DFT results

r²SCAN+D3(BJ) run on monoclinic hafnium(IV) oxide, In_Hf, 1 in every 8 substituted finished: calculated widest gap in the density of states around E_F = 4.340 eV, calculated electronic gap between occupied and empty levels = 0.000 eV [measured: undoped HfO2 (monoclinic, P21/c): band gap 5.8 eV]
r2SCAN meta-GGA run on aluminum antimonide, Bi at the Al position, substituted fraction x = 1/27 finished: calculated widest gap in the density of states around E_F = 0.622 eV, calculated electronic gap between occupied and empty levels = 0.622 eV [measured: undoped AlSb (zincblende, F-43m): band gap 1.63 eV]
HSE06 hybrid DFT run on tetragonal bismuth oxyselenide (space group I4/mmm), Ru_Bi, 6.25% Ru doping (remark: doubtful: the run may have ended in a false, metastable or unconverged electronic or spin state) finished: calculated widest gap in the density of states around E_F = 0.787 eV, calculated electronic gap between occupied and empty levels = 0.099 eV, net spin magnetisation per cell = 3 μB, max. atomic spin moment m_s = 2.914 μB
mBEEF run on trigonal ordered In₀.₅Ga₀.₅S₀.₃₇₅Se₀.₆₂₅ (space group P3m1) finished: calculated widest gap in the density of states around E_F = 0.762 eV, calculated electronic gap between occupied and empty levels = 0.762 eV
HSE06 hybrid DFT run on Li2CrCl4 (space group C2/c), Cd substituting for Li (6-fold site), 1 in 8 (remark: not the ground state) finished: calculated widest gap in the density of states around E_F = 1.917 eV, calculated electronic gap between occupied and empty levels = 0.000 eV, net spin magnetisation per cell = 17 μB, max. atomic spin moment m_s = 3.754 μB
DD-PBE0 run on K2NaIrH6 (space group Fm-3m) finished: calculated widest gap in the density of states around E_F = 5.178 eV, calculated electronic gap between occupied and empty levels = 5.178 eV
TM run on Cd2SSe (space group R3m), neutral O interstitial, 48-atom cell finished: calculated widest gap in the density of states around E_F = 0.668 eV, calculated electronic gap between occupied and empty levels = 0.668 eV
WC run on triclinic strontium chloride SrCl₄ (space group P1̄) finished: calculated widest gap in the density of states around E_F = 2.462 eV, calculated electronic gap between occupied and empty levels = 2.462 eV
DD-r²SCANH run on monoclinic yttrium copper telluride YCuTe₂ (space group P2/m), Ag_Cu, 25% Ag doping finished: calculated widest gap in the density of states around E_F = 1.142 eV, calculated electronic gap between occupied and empty levels = 1.142 eV [measured: undoped YCuTe2 (low-temperature trigonal, P-3m1): band gap 0.6 eV (ceramic)]
HSE06 hybrid DFT run on Zn6S4SeTe (space group Cm) finished: calculated widest gap in the density of states around E_F = 2.012 eV, calculated electronic gap between occupied and empty levels = 2.012 eV
HLE17 run on wurtzite-derived Zn₂PN₃, Hg_Zn, 6.25% Hg doping finished: calculated widest gap in the density of states around E_F = 2.892 eV, calculated electronic gap between occupied and empty levels = 2.892 eV [measured: undoped Zn2PN3 (Cmc21): band gap 4.2 eV (powder, N K-edge X-ray emission and absorption spectroscopy)]
HISS run on InGa6P7 (space group R3m), neutral Ga vacancy (site 6 of 6), 42-atom cell finished: calculated widest gap in the density of states around E_F = 1.071 eV, calculated electronic gap between occupied and empty levels = 0.000 eV, net spin magnetisation per cell = 3 μB, max. atomic spin moment m_s = 0.425 μB
DFT (PBEsol) run on CaV2O5 (space group Pmmn), Ce substituting for V, 1 in 8 finished: calculated widest gap in the density of states around E_F = 1.832 eV, calculated electronic gap between occupied and empty levels = 0.119 eV
HSE06 hybrid DFT run on 6H-ZnS (space group P63mc) finished: calculated widest gap in the density of states around E_F = 3.428 eV, calculated electronic gap between occupied and empty levels = 3.428 eV [measured: band gap 3.84 eV (6H)]
HSE06 hybrid DFT run on trigonal AlRaO₆I (space group P312), Alᵢ[0], supercell of 27 atoms (remark: doubtful: the cell's symmetry or starting geometry may have kept it from a lower structure) finished: calculated widest gap in the density of states around E_F = 1.748 eV, calculated electronic gap between occupied and empty levels = 0.000 eV
HSE06+D3(BJ) run on trigonal magnesium diiodide (space group P3m1), Se_I (site 3 of 6), 1 in every 24 substituted finished: calculated widest gap in the density of states around E_F = 2.810 eV, calculated electronic gap between occupied and empty levels = 1.254 eV, net spin magnetisation per cell = 1 μB, max. atomic spin moment m_s = 0.578 μB
B1WC run on monoclinic ordered Ge₀.₇₅Si₀.₂₅C (space group Cm) finished: calculated widest gap in the density of states around E_F = 0.816 eV, calculated electronic gap between occupied and empty levels = 0.816 eV
DD-r²SCANH run on MgZn6O7 (space group Cm), neutral Zn vacancy (site 4 of 6), 28-atom cell finished: calculated widest gap in the density of states around E_F = 1.371 eV, calculated electronic gap between occupied and empty levels = 1.211 eV, net spin magnetisation per cell = 2 μB, max. atomic spin moment m_s = 0.711 μB
r²SCAN+rVV10 run on monoclinic ordered ZnS₀.₂Te₀.₈ (space group Cm), I_Te (site 2 of 2), 1 in every 12 substituted finished: calculated widest gap in the density of states around E_F = 1.595 eV, calculated electronic gap between occupied and empty levels = 0.000 eV
DSH run on 1T-hafnium(IV) sulfide, Zn_Hf, 1 in every 9 substituted (remark: doubtful: the moment doesn't fit the electron count, so bands are partly filled on this k-mesh) finished: calculated widest gap in the density of states around E_F = 1.316 eV, calculated electronic gap between occupied and empty levels = 0.000 eV, net spin magnetisation per cell = 1.5 μB, max. atomic spin moment m_s = 0.126 μB [measured: undoped HfS2 (P-3m1): band gap 2.02 eV (300 K, transmittance and thermoreflectance)]
rev-vdW-DF2 run on orthorhombic silicon diphosphide (space group Pnma), Se_P (site 1 of 4), 1 in every 32 substituted finished: calculated widest gap in the density of states around E_F = 1.060 eV, calculated electronic gap between occupied and empty levels = 0.000 eV [measured: undoped SiP2 (Pnma): optical gap 2.06 eV (5.5 K, A-exciton photoluminescence)]
DFT (PBEsol) run on hexagonal silicon(IV) oxide (space group P6₃22), Pb_Si, 1 in every 12 substituted (remark: doubtful) finished: calculated widest gap in the density of states around E_F = 3.413 eV [measured: undoped SiO2 (quartz, P3121): band gap 9.0 eV (approximate)]
HSE06 hybrid DFT run on HfZrSn2S8 (space group C2/m), neutral Hf-on-Sn antisite, 24-atom cell finished: calculated widest gap in the density of states around E_F = 0.969 eV, calculated electronic gap between occupied and empty levels = 0.969 eV
HSE06 hybrid DFT run on monoclinic barium calcium tin selenide Ba₂CaSnSe₄ (space group P2/m) finished: calculated widest gap in the density of states around E_F = 2.256 eV, calculated electronic gap between occupied and empty levels = 2.256 eV
HSE06 hybrid DFT run on monoclinic ordered Ga₁.₅Al₁.₅NP₂ (space group Pm) finished: calculated widest gap in the density of states around E_F = 1.082 eV, calculated electronic gap between occupied and empty levels = 1.082 eV
HSE06 hybrid DFT run on monoclinic H₂Ti₆O₁₃ (space group C2/m), V_H[0], supercell of 42 atoms finished: calculated widest gap in the density of states around E_F = 2.510 eV, calculated electronic gap between occupied and empty levels = 2.110 eV, net spin magnetisation per cell = 1 μB, max. atomic spin moment m_s = 0.768 μB
vdW-DF-C09 run on triclinic Al₂CdS₃Se (space group P1) finished: calculated widest gap in the density of states around E_F = 2.559 eV, calculated electronic gap between occupied and empty levels = 2.559 eV
evGW0@r²SCAN run on n = 2 Ruddlesden–Popper Ti₂Sr₃O₇, Zr_Ti, 1 in every 8 substituted finished: calculated widest gap in the density of states around E_F = 3.928 eV, calculated electronic gap between occupied and empty levels = 3.928 eV [measured: undoped Ti2Sr3O7 (I4/mmm): band gap 3.14 eV (powder, UV-visible diffuse reflectance)]
HSE06 hybrid DFT run on triclinic calcium metaborate (space group P1) finished: calculated widest gap in the density of states around E_F = 7.600 eV, calculated electronic gap between occupied and empty levels = 7.600 eV
HSE06 hybrid DFT run on rhombohedral magnesium iron tantalum oxide Mg₂FeTaO₆ (space group R3) (remark: not the ground state) finished: calculated widest gap in the density of states around E_F = 3.780 eV, calculated electronic gap between occupied and empty levels = 3.780 eV, max. atomic spin moment m_s = 4.128 μB
GW (G0W0@r²SCAN) run on orthorhombic ordered CsCl₀.₂₅I₀.₇₅ (space group Cmmm) finished: calculated widest gap in the density of states around E_F = 6.066 eV, calculated electronic gap between occupied and empty levels = 6.066 eV
DD-PBE0 run on tetragonal francium thallium fluoride Fr₄TlF₅ (space group I4), V_F[0] (5-fold site), supercell of 40 atoms finished: calculated widest gap in the density of states around E_F = 3.904 eV, calculated electronic gap between occupied and empty levels = 2.826 eV, net spin magnetisation per cell = 1 μB, max. atomic spin moment m_s = 0.165 μB